Computed values

In experiments on Mn2Ga5 (P4/mbm), the volume is 15.19 Å³/atom (293 K, diffraction). Within MACE-MPA-0 (machine-learned potential), Mn2Ga5 in P4/mbm, tetragonal is found to have a volume of 15.0 Å³/atom.
Mo2FeTe4 in P-1, triclinic was studied in PET-OMat-S (machine-learned potential), where its lowest optical phonon at the zone centre (negative if imaginary) equals 69.03 cm⁻¹.
Within MS1, ordered GaTe0.5Se0.5 in P3m1, trigonal (P3m1 ordering, 33% unlike pairs) is found to have a mean electron mass of 0.15 m_e.
Cs3H2F in Cmcm was studied in DFT (PBEsol), where its onset of strong absorption (10 per μm) equals 3.459 eV, its reflectance at 589 nm equals 9.994 %, its refractive index at 589 nm equals 1.925, its extinction coefficient at 589 nm equals 0.000, its refractive index at 193 nm equals 1.697 and its extinction coefficient at 193 nm equals 0.654.
Within r2SCAN+SOC, Ta6V2Pt in Immm, orthorhombic is found to have a calculated band gap of 0.00 eV.
LuTaSe4 in P2/c, monoclinic (+1.8% [001]/[010] shear strain) was studied in DFT (r2SCAN), where its mean distance to the nearest neighbour equals 2.560 Å, its shortest distance from Ta to its first shell of neighbours equals 2.428 Å and its longest distance from Ta to its first shell of neighbours equals 2.666 Å.
Pd6Au5In in P2/m, monoclinic was studied in DFT (r2SCAN), where its bulk modulus equals 162 GPa.
HfZr2Pt4Bi4 in I-42m, tetragonal (at the lattice parameters of HfZr2Pt4Sb4) was studied in hybrid DFT (HSE06), where its mean distance to the nearest neighbour equals 2.680 Å and its mean distance from the Bi site to its first shell of neighbours equals 2.877 Å.
HfZr2Ag in P4/mmm, tetragonal ((110)-plane biaxial strain: +1%) was studied in DFT (PBEsol), where its calculated band gap equals 0.00 eV.
Within LAK, NbSn2Se6 in C2/m, monoclinic (pressure: 0.5 GPa) is found to have a calculated band gap of 0.00 eV.
Within DFT (r2SCAN), BaZnHgGa2 in Imm2, orthorhombic is found to have a density of states within about 0.2 eV of the Fermi level of 0.391 states/eV per atom, a shear modulus (Hill average) of 28.48 GPa, a Young's modulus (Hill average) of 71.91 GPa, a Poisson's ratio (Hill average) of 0.263, a longitudinal speed of sound in a polycrystal of 3.403 km/s and a transverse speed of sound in a polycrystal of 1.931 km/s.
Rh7Cd in Fm-3m, cubic was studied in DFT (LDA) (remark: doubtful: it includes the strain energy of another functional's geometry), where its energy of formation equals 0.07 eV/atom.
Ga5N2P2As in Imm2, orthorhombic was studied in DFT (r2SCAN), where its calculated smallest direct gap equals 0.839 eV.
Au2CuZn in P4/mmm was studied in r2SCAN+D3(BJ) (remark: doubtful), where its mean Fermi velocity equals 12.17 10⁵ m/s.
RhLi7 in Fm-3m (+3.38% shear strain between [001] and [110]) was studied in DFT (LDA), where its density of states within about 0.2 eV of the Fermi level equals 0.401 states/eV per atom, its energy relative to the unstrained cell equals 1.082 meV/atom and its shear stress equals 0.701 GPa.
Within DFT (PBEsol), Mn3Fe3PdNi in Cmcm, orthorhombic is found to have a volume of 11.9 Å³/atom.
V2CoNi3 in P4/mmm, tetragonal was studied in PET-OMat-S (machine-learned potential), where its energy of formation equals -0.11 eV/atom.
Within DFT (r2SCAN), Ba3SnTe4 in Pmm2, orthorhombic is found to have a volume of 42.1 Å³/atom.
Within optB88-vdW, CrFe3Te4 in P-43m, cubic is found to have a net moment of 0.83 μB/atom.
Within DFT (r2SCAN), Sb2InSn in P4/mmm is found to have a lattice constant a of 4.314 Å, a lattice constant c of 6.127 Å, a density of 6.946 g/cm³, a mean distance to the nearest neighbour of 3.051 Å, a shortest distance from In to its first shell of neighbours of 3.051 Å and a longest distance from In to its first shell of neighbours of 3.063 Å.
Within rVV10, YCd2 in Cmcm is found to have a density of states within about 0.2 eV of the Fermi level of 0.586 states/eV per atom.
Zn3GeO in Pm-3m, cubic was studied in mTASK, where its density of states within about 0.2 eV of the Fermi level equals 0.207 states/eV per atom.
Within HSE12s, La2Ni17 in R-3m is found to have a calculated band gap of 0.00 eV.
Ga4BP5 in I-4m2, tetragonal was studied in B3LYP, where its calculated band gap equals 1.99 eV.